{"compound": "AuNaTe", "space_group": "P6_3mc, no. 186", "method": "HSE12s", "theoretical E_g [eV]": 0.00}
{"compound": "ilmenite-type calcium tin oxide", "method": "DFT-r2SCAN", "ε(0)": 10.1, "observed": "CaSnO3 (perovskite, Pnma): static permittivity = 14 (ceramic, 293 K, at 1 MHz)"}
{"compound": "SnC2N2S2", "space_group": "P-1, no. 2", "method": "DD-r²SCANH+SOC", "theoretical E_g [eV]": 3.80, "observed": "optical gap = 3.37 eV (powder, diffuse reflectance)"}
{"compound": "MoNb3O6", "space_group": "R3, no. 146", "method": "DFT-PBEsol", "wavenumber of the lowest-lying optical phonon at the Brillouin zone centre (negative if imaginary) [1/cm]": 104.5}
{"compound": "Hf3Se2", "space_group": "I4/mmm, no. 139", "system": "uniaxial [110] strain of +1%", "method": "r²SCAN+D3(BJ)", "remark": "without LO-TO splitting", "highest Γ-point phonon frequency [1/cm]": 201}
{"compound": "Ag4Mg2LaSr5", "space_group": "I4/mmm, no. 139", "method": "LDA+U", "theoretical E_g [eV]": 0.00}
{"compound": "In3AlSbAs3", "space_group": "Cm", "method": "DFT-HSE06", "remark": "without LO-TO splitting", "highest Γ-point phonon frequency [1/cm]": 349}
{"compound": "InEr3N", "space_group": "Pm-3m, no. 221", "method": "MACE-MPA-0 (machine-learned potential)", "average volume per atom [Å³ per atom]": 21.7, "observed": "volume = 21.25 Å³/atom (diffraction)"}
{"compound": "Nb4N5", "space_group": "I4/m, no. 87", "system": "uniaxial [100] strain of -0.75%", "method": "DFT-PBEsol", "remark": "without LO-TO splitting", "highest Γ-point phonon frequency [1/cm]": 684}
{"compound": "CrAs2", "space_group": "Pnnm", "method": "DFT-PBEsol", "remark": "not the ground state", "Debye temperature (elastic) [K]": 391.0}
{"compound": "HgSiAsH", "space_group": "P3m1, no. 156", "method": "r²SCAN+rVV10", "volumetric mass density [g/cc]": 5.624, "mean nearest-neighbour distance [Å]": 2.096, "lattice parameter a [Å]": 3.634, "average As-site bond length (3 nearest neighbors) [Å]": 2.354}
{"compound": "Pd2V2Hf", "space_group": "Cmcm, no. 63", "method": "BLYP", "remark": "doubtful: it includes the strain energy of another functional's geometry", "E_mix (ref. V3Pd2 and Hf3Pd2, both I4/mmm) [meV/atom]": 17.44}